According to r2SCAN meta-GGA, Ga9Rh2 in I4/m has a rigidity modulus of 15 GPa and a Young's modulus E of 43 GPa.
According to r2SCAN+D4, Li2Ge4S9 in Imm2 has a bulk modulus B_0 of 31 GPa.
At the HSE06 hybrid DFT level, NbTaO5 in Cc (wavelength: 193) shows a HSE06 refractive index at 193 nm of 2.57 and a birefringence at 193 nm from the HSE06 band structure of 0.221.
At the HSE06 hybrid DFT level, KTiO(NO3)3 in P21 shows a calculated energy band gap of 4.21 eV.
According to r2SCAN meta-GGA, Heusler SnTiFe2 has a net magnetization of 0.00 Bohr magnetons per atom.
According to r2SCAN meta-GGA, GeSiB7As7 in Pmm2 (temperature: 300) has a lattice contribution to the thermal conductivity at 300 K, maximized over direction (Boltzmann equation, r2SCAN functional) of 258.41 W/m·K, a mean κ_lat at 300 K with no phonon–isotope scattering (r2SCAN phonon BTE) of 242.64 W/m·K, a proportion of heat-carrying phonon scattering due to four-phonon interactions in an r2SCAN BTE calculation at 300 K of 11.0 %, a thermal-conductivity-weighted median phonon mean free path at 300 K from r2SCAN BTE calculations of 346.2 nm, a r2SCAN phonon thermal conductivity in the a direction at 300 K from Boltzmann transport theory of 256.06 W/m·K and a component of the lattice thermal conductivity tensor along b at 300 K (DFT-r2SCAN, BTE) of 258.41 W/m·K.
According to r2SCAN+rVV10, NbPTe in Immm has a formation enthalpy of -0.60 eV atom⁻¹.
According to r2SCAN meta-GGA, Ge3NbN5(0001) surface in P-3m1 has a surface formation energy of 0.07 J/m².
According to r2SCAN meta-GGA, FeTe in P63/mmc has a mean atomic volume of 20.9 Å3/atom. Measurements on FeTe (P63/mmc) find a volume of 17.67 Å³/atom (diffraction).
At the r2SCAN meta-GGA level, CsGaP2 in P21/c shows a crystal density of 3.95 g/cc, an energy above the convex hull of competing phases of 15 meV atom⁻¹ and a cohesive energy per atom of 3.14 eV atom⁻¹.
According to r2SCAN meta-GGA, Co5Fe11 in P4/mmm has a maximum atomic magnetic moment μ_max of 2.92 Bohr magnetons, a net magnetization of 2.47 T and a magnitude of the spin polarization at the Fermi level of 33 %.
At the r2SCAN with the gap of HSE06, with independent particles level, Sc4Sb4SeS11 in P1 (gap: HSE06, wavelength: 1310, height: 262) shows a largest principal refractive index at 1310 nm of 3.12.